When TaRh2 [Cmcm] is calculated with DFT-HSE06, the mean atomic volume is 15 A^3/atom. We ran PET-OMat-S+D3(BJ) (machine-learned potential) on Cs2MoOF5 [I4mm] and found that its mean atomic volume is 22 A^3/atom. When BaPdBi2O6 [R3] is calculated with r2SCAN+D3(BJ)-ATM, the mean atomic volume is 16 A^3/atom. We ran BEEF-vdW on MgSc2O4 [Imma] and found that its mean atomic volume is 12 A^3/atom. When ordered MgAuAl0.75Ga0.25 [P-43m] is calculated with DFT-HSE06, the mean atomic volume is 20 A^3/atom. We ran rVV10 on FeC2N2S2 [C2/m] (+0.75% uniaxial strain along [100]) (remark: not the ground state) and found that its mean atomic volume is 17 A^3/atom. Experimentally, unstrained FeC2N2S2 (C2/m) has a volume of 16.92 Å³/atom (10 K, diffraction). When Nb2W3Mo4 [P-3m1] ((0001) in-plane biaxial strain of +1%) is calculated with DFT-PBEsol, the mean atomic volume is 16 A^3/atom. We ran BEEF-vdW on CrMo2Si [Ama2] and found that its mean atomic volume is 14 A^3/atom. We ran MACE-MPA-0 (machine-learned potential) on WMn2Ga [P4/mmm] and found that its mean atomic volume is 13 A^3/atom. When ordered Ge0.125Si0.875 [Pmm2] (+2% uniaxial strain parallel to [001]) is calculated with GFN1-xTB (tight binding), the mean atomic volume is 22 A^3/atom. We ran DFT-PBEsol on Cr4Ga [I4/m] and found that its mean atomic volume is 12 A^3/atom. When Zr4AgIn [P2/m] is calculated with DFT-r2SCAN, the mean atomic volume is 22 A^3/atom. We ran DFT (LDA) on SrIrGa3 [I4mm] and found that its mean atomic volume is 19 A^3/atom. When HfZrAs2S2 [Imm2] is calculated with DFT-HSE06, the mean atomic volume is 19 A^3/atom. We ran DFT (LDA) on SrGeS2 [R-3m] and found that its mean atomic volume is 23 A^3/atom. We ran DFT-r2SCAN on Pt2Al3 [P-3m1] and found that its mean atomic volume is 16 A^3/atom. When HCFC-31 [P21] is calculated with HSE06+D3 (remark: doubtful: two programs disagree under rVV10), the mean atomic volume is 14 A^3/atom. In the lab, it shows a volume of 13.39 Å³/atom (30 K, diffraction). We ran DFT-r2SCAN on ordered SnS1.5Se0.5 [Imm2] and found that its mean atomic volume is 25 A^3/atom. We ran DFT (LDA) on ZrVSe3Te [P3m1] and found that its mean atomic volume is 22 A^3/atom. When ordered TiS1.5Te0.5 [P3m1] is calculated with r2SCAN+D3(BJ), the mean atomic volume is 21 A^3/atom. We ran PET-OMAD-S (machine-learned potential) on Sc2SiTe [R-3m] and found that its mean atomic volume is 22 A^3/atom. We ran BEEF-vdW on Zr2PdCu2 [I4/mmm] and found that its mean atomic volume is 17 A^3/atom. We ran PET-OMat-S (machine-learned potential) on Ca2Au [Cmce] (-0.5% uniaxial strain parallel to [100]) and found that its mean atomic volume is 35 A^3/atom. We ran r2SCAN+D3(BJ) on ordered AlP0.5As0.25Sb0.25 [R3m] and found that its mean atomic volume is 23 A^3/atom.